At the Tersoff (force field) level, Ge shows a volume of 23 Å³ per atom. When it is measured, the volume is 22.63 Å³/atom (298 K, diffraction).
At the LDA level, a two-dimensional structure of monoclinic Ge5SiP6 [Cm] (layer number N = 1) shows an EA of 4.2 eV.
According to PBE, tetragonal Ag2AlF5 [P4/mmm] (remark: doubtful: the cell is unstable against strain in DFT) has a c44 of 2.72 GPa and a VRH Poisson's ratio of 0.382.
According to HSE06, the (10-10) surface plane of hexagonal NaSnSb [P6_3mc] (7.5 Å thick layer) has a vacuum work function of 3.5 eV.
At the PBEsol level, a neutral Zr vacancy in ZrTiSi2 [Pmn21] (32-atom cell, from the pure elements) (remark: doubtful: it includes the strain energy of another functional's geometry) shows a formation enthalpy of 4.3 eV.
According to LDA, a neutral vacancy on the Zn sublattice (V_{Zn}) (site 3 of 3) in trigonal Cd3Zn3S5Se [P3m1] (36-atom supercell, referenced to the pure elements) (remark: doubtful: it includes the strain energy of another functional's geometry) has a formation enthalpy of 4.2 eV.
At the PBEsol level, the (100) surface plane of orthorhombic Mg3RuC4 [Immm] (6.8 Å thick layer) shows a vacuum work function of 3.6 eV.
According to r2SCAN, C-site N (N_{C}) in rhombohedral Zr3C2 [R-3c] (N doping level: 6.25%) has a lattice parameter a of 5.742 Å, a unit-cell parameter c of 16.20 Å, an average of the 6 shortest interatomic distances from the doping site of 2.317 Å and a volumetric strain based on volume per atom of -0.430 %.
According to PBE+D3(BJ), monoclinic NbWS2Se2 [Cm] has a density of states within about 0.2 eV of the Fermi energy of 0.489 states/eV per atom.
At the LDA level, W-site Nb (Nb_{W}) (site 2 of 2) in orthorhombic W2MoVS8 [Pmm2] (1-in-4 replacement) shows a density of states within about 0.4 eV of the Fermi energy of 0.316 states/eV per atom, a cell spin magnetic moment of 0.000 μ_B and a highest spin magnetic moment among all atomic sites of 0.000 μ_B.
According to PBE, a two-dimensional structure of Hf2ZrS3Se3 has an E_vac − E_VBM of 5.8 eV.
According to WC, δ-TiH2 [Fm-3m] has a density of states within about 0.4 eV of the Fermi energy of 0.470 states/eV per atom.
According to PBEsol, trigonal Ag8OF3 [P-3m1] has a volume of 14 Å³ per atom.
According to PBE, the (010) surface plane of orthorhombic YSc2N3 [Immm] (7.0 Å thick layer) has a calculated band gap Eg of 0.2 eV.
At the PBE level, the (11-20) surface plane of trigonal MgHgZn2O4 [P3m1] (6.7 Å thick layer) shows a calculated Eg^dir of 1.018 eV.
At the r²SCAN+rVV10 level, tetragonal Al2AsN [P4/mmm] shows a volume of 13 Å³ per atom.
According to PBEsol, Ag substituting for Au in AuInSn2 [P4mm] (25% Ag) has a lattice parameter a of 3.343 Å, a unit-cell parameter c of 8.322 Å, an average of the 8 shortest interatomic distances from the doping site of 2.989 Å and a volumetric strain based on volume per atom of -0.143 %.
At the LDA level, Ga-site Pb (Pb_{Ga}) in cubic Ga4Sb3P [P-43m] (1-in-16 replacement) (remark: doubtful: it includes the strain energy of another functional's geometry) shows a substitution energy E_sub of 1.3 eV.
According to PET-OMat-S (machine-learned potential), the (11-20) surface of TiNiSi4 [R-3m] (5.5 Å film) has a specific surface energy of 1.4 J m-2.
At the HSE06@PBE level, rhombohedral InAlO3 [R32] shows a calculated maximum gap around the Fermi energy of 3.904 eV and a calculated energy separation between the highest filled and lowest empty states of 3.904 eV.
At the PBE+D3(BJ) level, monoclinic W3MoS6Te2 [Pm] shows a formation enthalpy of -0.7 eV atom⁻¹.
At the AM05 level, orthorhombic K2NaLiAu4S4 [Imm2] (remark: doubtful: it includes the strain energy of another functional's geometry) shows a formation enthalpy of -0.6 eV atom⁻¹.
At the PBEsol level, Y substituting for Gd in GdBi2O4I [P4/mmm] (1 in 4) shows a substitution energy E_sub of -0.2 eV.
According to PBEsol, Ti8Al2C3N3 [P3m1] has a density of states within about 0.4 eV of the Fermi energy of 0.437 states/eV per atom.